DFT-HSE06 predicts that CuInSn (1 1 0) (F$\bar{4}$3m) (thickness t = 4.5 Å) has a calculated band gap of 0.00 eV. DFT-HSE06 gives Co$_{2}$PtNi$_{3}$ (0001) (R$\bar{3}$m) (thickness t = 18.5 Å) (remark: doubtful: the cells may be in different spin or electronic states, so their differences needn't come from the stated change) a magnetic moment of 1.20 μB per atom. HSE12 predicts that the point defect $\mathrm{Ge_{Ga}}$ in Rh$_{3}$NiGa$_{2}$ (P4/mmm) (1 of 8 replaced) (remark: doubtful: the cell isn't fully relaxed) has a density of states within about 0.4 eV of the Fermi level of 0.204 states/eV per atom, a spin polarisation near the Fermi level of -32.14 %, a net spin moment of the cell of 6.835 μB and a largest spin moment on one atom of 1.463 μB. vdW-DF3-opt1 gives NbRu$_{2}$NiAl$_{2}$ (Amm2) a density of states within about 0.2 eV of the Fermi level of 0.634 states/eV per atom. r2SCAN+D3(BJ) gives Zr$_{3}$TiS$_{4}$Se$_{4}$ (Cm) a hole mass (harmonic mean over directions) of 0.291 m_e. DFT-r2SCAN gives YAu$_{4}$ (C2/m) a volume of 19.1 Å³ per atom. DFT-r2SCAN gives the point defect $\mathrm{Li_{Nb}}$ in NbAu$_{2}$ (P6/mmm) (1 of 9 replaced) a lattice constant a of 4.660 Å, a lattice constant c of 2.748 Å, a mean distance from the doped site to its 14 nearest neighbours of 2.994 Å and a change in volume per atom of 0.100 %. SevenNet-l3i5 (machine-learned potential) gives the point defect $\mathrm{Ti_{Ta}}^{0}$ (8-fold site) in MgTiTa$_{2}$O$_{8}$ (C2) (24-atom simulation cell, with respect to the elemental phases) a formation energy of 2.02 eV. HISS predicts that Rb$_{2}$CuAuCl$_{2}$Br$_{4}$ (1 0 0) (I4/mmm) (thickness t = 7.4 Å) (remark: doubtful: it includes the strain energy of another functional's geometry) has a surface energy of 0.10 J/m². BLYP gives the point defect $\mathrm{In_{Ag}}$ in Ba$_{3}$Pd$_{7}$Ag$_{2}$ (C2/m) (1 of 6 replaced) (remark: doubtful: it includes the strain energy of another functional's geometry) a substitution energy of -0.38 eV. r2SCAN+rVV10 predicts that the point defect $\mathrm{V_{Pt}}^{0}$ in Fe$_{2}$Co$_{2}$PtNi$_{3}$ (Pmm2) (simulation box of 32 atoms) has a density of states within about 0.4 eV of the Fermi level of 0.642 states/eV per atom, a spin polarisation near the Fermi level of -58.34 %, a net spin moment of the cell of 48.47 μB and a largest spin moment on one atom of 3.260 μB. HISS gives Mg$_{2}$Cd$_{3}$S$_{4}$Te (11$\bar{2}$0) (R3m) (thickness t = 8.3 Å) a calculated band gap of 2.86 eV. HSEsol predicts that Al2SnSi3O11 (P1) has a calculated band gap of 4.10 eV. As measured, Cu3Nb2O8 (P-1) has a = 5.183, b = 5.483, c = 6.012 Å (300 K, synchrotron powder XRD, on the paper's own axes). DFT-HSE06 gives Cu3Nb2O8 (P-1) (remark: not the ground state) a lattice constant a of 5.185 Å, a lattice constant b of 5.452 Å and a lattice constant c of 6.082 Å. DFT-r2SCAN gives a neutral Cd-on-Te antisite (site 3 of 6) in MgCd2Zn3Te6 (Pmm2) (24-atom cell) a mean outward shift of the defect site's first shell of neighbours of 0.022 Å and a largest shift of a host atom of 0.065 Å. r2SCAN+SOC predicts that the point defect $\mathrm{In_{Si}}$ (4-fold site) in Ca$_{2}$Rh$_{4}$AlSi$_{3}$ (C222) (1 of 9 replaced) (remark: doubtful: it includes the strain energy of another functional's geometry) has a substitution energy of 0.63 eV.